r2SCAN predicts that the (100) facet of CaRuO$_{3}$ (Pnma, no. 62) (film thickness 5.5 Å) has a work function of 4.69 eV. r2SCAN predicts that the (10$\bar{1}$0) facet of NiAs-type NiBi (P6$_{3}$/mmc, no. 194) (film thickness 10.7 Å) has a theoretical band gap of 0.00 eV. In the lab, bulk NiBi (B8_1, P63/mmc) shows a band gap of 0 eV (a metal, no gap). PBEsol predicts that the (110) facet of RuCoAl$_{2}$ (Fm$\bar{3}$m, no. 225) (film thickness 8.2 Å) has a mean distance to the nearest neighbour of 2.485 Å, a distance between the film's outermost nuclei of 6.231 Å and a shortest distance between two atoms of 2.450 Å. PBEsol gives the (100) facet of FeCo$_{4}$ (C2/m, no. 12) (film thickness 7.1 Å) a mean distance to the nearest neighbour of 2.383 Å, a distance between the film's outermost nuclei of 6.147 Å and a shortest distance between two atoms of 2.371 Å. LDA predicts that a neutral Si monovacancy in chalcopyrite MgSiN$_{2}$ (I$\bar{4}$2d, no. 122) (32-atom cell, chemical potentials of the pure elements) (remark: doubtful: it includes the strain energy of another functional's geometry) has a formation energy of 12.42 eV. rVV10 predicts that a two-dimensional crystal of ScCl$_{3}$ (R$\bar{3}$, no. 148) (4-layer) has an ionization energy of 8.13 eV. PBE gives hcp Mg (P63/mmc) a density of states within about 0.4 eV of the Fermi level of 0.388 states/eV per atom. PBE predicts that InGaAl3As5 (Cm) (remark: doubtful: it includes the strain energy of another functional's geometry) has a formation energy of -0.39 eV/atom. LDA gives a sheet of HfTaTe4 (P2/m) (2 layers) a work function of 4.66 eV. PBEsol predicts that a C substitutional on N in rock-salt AlN (12.5% C-doped) has a theoretical widest gap near the Fermi level of 3.651 eV and a theoretical gap between filled and empty levels of 0.000 eV. Experimentally, undoped AlN (wurtzite, P63mc) has a band gap of 5.9 eV (300 K). r2SCAN predicts that a neutral Ni monovacancy in RuNiGe$_{4}$ (R$\bar{3}$m, no. 166) (supercell of 24 atoms) has a density of states within about 0.4 eV of the Fermi level of 0.402 states/eV per atom. r2SCAN gives the (0001) facet of alpha-quartz GeO$_{2}$ (P3$_{2}$21, no. 154) (film thickness 9.6 Å) (remark: doubtful: it includes the strain energy of another functional's geometry) a surface energy of 0.62 J/m2. r2SCAN+rVV10 predicts that orthorhombic perovskite BaTiO$_{3}$ has a theoretical band gap of 2.57 eV. Measurements on BaTiO3 (P4mm) find a band gap of 3.3 eV (n-type). LDA predicts that the (010) facet of MgCdZn$_{2}$S$_{4}$ (Cm, no. 8) (film thickness 7.8 Å) has an electron affinity of 4.12 eV. PBE+D3(BJ) predicts that a two-dimensional crystal of WMo$_{2}$S$_{6}$ (Cm, no. 8) (2-layer) has a cleavage energy of 0.56 J/m2. PBEsol gives La2AgCuSi2 (P-6m2) a volume of 21.8 Å³/atom. PBE0 gives M'-type YTaO$_{4}$ a theoretical widest gap near the Fermi level of 6.380 eV and a theoretical gap between filled and empty levels of 6.380 eV. When it is measured, the band gap is 5.1 eV (powder, absorption edge and luminescence excitation). r2SCAN+rVV10 gives a two-dimensional crystal of Y$_{2}$Bi$_{2}$Se$_{3}$Te$_{3}$ (Cm, no. 8) (2-layer) (remark: doubtful) an electron affinity of 3.62 eV. PBEsol gives Nb$_{3}$CN$_{2}$ (Immm, no. 71) a volume of 10.7 Å³/atom. PBEsol gives a N substitutional on O (site 3 of 5) in Li$_{2}$H$_{2}$SeO$_{5}$ (P2$_{1}$, no. 4) (5% N-doped) a lattice constant a of 5.619 Å, a lattice constant b of 4.968 Å, a lattice constant c of 8.509 Å, a mean distance from the doped site to its nearest neighbour of 1.736 Å and a change in volume per atom of 1.033 %. PBEsol+D3(BJ) predicts that the (11$\bar{2}$0) facet of ordered Hg$_{0.2}$Zn$_{0.8}$S (R3m, no. 160) (film thickness 3.8 Å) has an electron affinity of 3.40 eV. optB88-vdW gives the (010) surface of Ag2Cd (Immm) (8.3 Å film) a work function of 4.07 eV. r2SCAN predicts that a Si substitutional on P in SD-Li$_{2}$PNO$_{2}$ (1 out of 6) has a theoretical widest gap near the Fermi level of 5.638 eV and a theoretical gap between filled and empty levels of 0.432 eV. r2SCAN gives the (001) surface of baddeleyite-type TiO2 (P21/c) (9.9 Å film) an ionization energy of 8.04 eV. Measurements on TiO2 (P42/mnm) find an ionisation energy of 7.57 eV (single crystal, (001) face, UPS work function plus XPS valence-band edge). HSE06+D4 predicts that a N substitutional on O (site 3 of 3) in ordered Mg$_{0.4}$Zn$_{0.6}$O (Imm2, no. 44) (20% N-doped) has a theoretical gap between filled and empty levels of 0.000 eV. PBEsol predicts that the (001) facet of rock-salt HfN (film thickness 13.5 Å) has a density of states within about 0.2 eV of the Fermi level of 0.267 states/eV per atom. LDA gives the (11$\bar{2}$0) facet of Cd$_{2}$ZnTe$_{3}$ (P3m1, no. 156) (film thickness 4.6 Å) an electron affinity of 3.48 eV. PBEsol predicts that CdZnSiO4 (Imma) has a hole mass (harmonic mean over directions) of 1.023 m_e. PBE predicts that the (0001) facet of Ir$_{2}$Ni (P$\bar{3}$m1, no. 164) (film thickness 19.2 Å) has a work function of 5.52 eV. r2SCAN predicts that the (100) facet of SrCu$_{2}$As$_{2}$ (I4/mmm, no. 139) (film thickness 6.2 Å) has a mean distance to the nearest neighbour of 2.546 Å, a distance between the film's outermost nuclei of 4.595 Å and a shortest distance between two atoms of 2.374 Å. PBE gives the (11-20) surface of Si2CGe (P3m1) (7.1 Å film) an ionization energy of 4.73 eV. HSE06@PBE gives the (110) facet of stishovite (SiO$_{2}$) (film thickness 12.0 Å) a theoretical band gap of 5.91 eV. Measurements on bulk SiO2 (P42/mnm) find an optical gap of 8.75 eV (single crystal, 290 K, optical absorption threshold).